{"formula": "B2 GaCo", "sg": "Pm-3m", "xc": "r2SCAN", "cell volume per atom [A^3/atom]": 12, "measured": "volume 11.98 Å³/atom (diffraction)"}
{"formula": "AlSc2Rb3F12", "sg": "P31", "xc": "r2SCAN", "cell volume per atom [A^3/atom]": 17}